compound & symmetry & case & measured & method & remark & result \\
\hline
rutile IrO$_2$ & - & (001)-plane biaxial strain: -2.4% & unstrained IrO2 (rutile, P42/mnm): resistivity 28 μΩ cm (single crystal, in the basal plane, 300 K, resistivity), resistivity 49 μΩ cm (single crystal, along c, 300 K, resistivity) & DFT (PBEsol) & - & resistivity from phonons at 300 K (in the basal plane) 6.349 μΩ cm; resistivity from phonons at 300 K (along c) 9.688 μΩ cm; electron-phonon coupling constant λ 0.152; electrons' mean free path at 300 K 17.89 nm \\
TaMoCN & P3m1 & - & - & DFT (PBEsol) & - & resistivity from phonons at 300 K (in the basal plane) 23.93 μΩ cm; resistivity from phonons at 300 K (along c) 25.73 μΩ cm; electron-phonon coupling constant λ 0.284; electrons' mean free path at 300 K 10.08 nm \\
hexagonal HfMoN$_2$ & P$\bar{6}$m2 & - & - & r2SCAN meta-GGA & doubtful & resistivity from phonons at 300 K (in the basal plane) 124.9 μΩ cm; resistivity from phonons at 300 K (along c) 172.6 μΩ cm; electron-phonon coupling constant λ 1.667; electrons' mean free path at 300 K 1.065 nm \\
trigonal Ag$_3$Sb & P$\bar{3}$m1 & - & Ag3Sb (phase not stated): resistivity 108 μΩ cm & r2SCAN meta-GGA & doubtful & resistivity from phonons at 300 K (in the basal plane) 12.31 μΩ cm \\